PdPtSn2S8 in P-1 | rVV10 (remark: without LO-TO splitting) | highest Γ-point phonon frequency: 317 1/cm
Be2Hg4TeSe5 in Cm, -4.5% biaxial strain in the (001) plane | HSE06 | cell volume per atom: 23.9 Å3/atom
ZnIn2S2Se2 in P1, at 6 GPa | HSE06 | cell volume per atom: 22.9 Å3/atom
MnCd3O4 in Pmmm | MACE-MPA-0 (machine-learned potential) (remark: not the ground state) | K0: 135 GPa
KNa3C4N4 in Pm | r2SCAN+D4 | cell volume per atom: 28.8 Å3/atom
BSeF in R3m | r2SCAN+D3(BJ) (remark: doubtful: two programs disagree under rev-vdW-DF2) | lattice thermal conductivity at 300 K, averaged over x, y and z: 16.97 W/mK | κph(300 K) perpendicular to the c axis: 24.61 W/mK | lattice contribution to the c-axis thermal conductivity at 300 K: 1.691 W/mK | average κL at 300 K (isotopically pure): 17.42 W/mK
SrSbS2Cl in C2/m | r²SCAN | calculated minimum direct energy gap: 1.748 eV
ZnAlPSe in R3m | rSCAN | harmonic average of the effective mass of holes over crystal directions: 0.333 m₀
Mg3AuAg2 in P4/mmm | r²SCAN | cell volume per atom: 17.8 Å3/atom
TaW2Mo in Immm, at 16 GPa | EAM (force field) (remark: without LO-TO splitting) | highest Γ-point phonon frequency: 262 1/cm
Ba3Ti2S6 in I4/mmm, -1% biaxial strain in the (001) plane | PBEsol | net magnetization: 0.00 Bohr magnetons per atom
Zn3S2Se in R3m, +4.5% biaxial strain in the (0001) plane | PBEsol+U | calculated minimum direct energy gap: 1.785 eV
Ba2LuFeO6 in Fm-3m | PBEsol (remark: not the ground state) | shear modulus (VRH average): 88.75 GPa | Young's modulus (Voigt–Reuss–Hill average): 223.5 GPa | elastic modulus C11: 286.1 GPa | elastic modulus C12: 88.90 GPa | elastic modulus C44: 82.73 GPa | max. atomic spin moment ms: 2.229 μB
1T-niobium(IV) selenide, +1.5% uniaxial strain along [1-100] | vdW-DF-cx | cell volume per atom: 21.9 Å3/atom; vs measured: unstrained NbSe2 (P-6m2): volume = 21.56 Å³/atom (diffraction)
Sn3Pb2Si3 in P3m1, -0.5% biaxial strain in the (10-10) plane | PBEsol | lowest zone-center optical phonon frequency (negative if imaginary): 27.54 1/cm
In2BiSbTe4 in P2/m | r2SCAN+SOC | formation energy per atom: -0.23 eV atom⁻¹
L12 NiPt3 in Pm-3m | PBEsol (remark: without LO-TO splitting) | highest Γ-point phonon frequency: 213 1/cm
Ru2Pt in P-6m2 | HSEsol | D(E) averaged from about 0.2 eV below to about 0.2 eV above EF: 0.754 states/eV per atom
InGa2Al3As4Sb2 in Cm | r²SCAN | cell volume per atom: 25.8 Å3/atom
NbZrSnSe6 in R3 | BEEF-vdW | cell volume per atom: 28.2 Å3/atom
LiBaBO3 in C2/m | r²SCAN | mean Li-site bond distance (CN = 6): 2.307 angstrom
Zr2CO in R-3m, at 4 GPa | PBEsol | phonon-limited in-plane resistivity ρab at 300 K: 11.22 micro-ohm cm | phonon resistivity ρph parallel to c at T = 300 K: 29.03 micro-ohm cm | electron-phonon coupling constant λ: 0.448 | electron mean free path at 300 K: 8.203 nm
SrPbSn2O6 in R3 | r2SCAN+rVV10 | harmonic average of the effective mass of holes over crystal directions: 1.581 m₀
β-mercury(II) sulfide, +1% uniaxial strain along [001], other dimensions held | BLYP | strain energy per atom: 0.321 meV per atom | axial stress under uniaxial loading (tensile positive): 0.503 GPa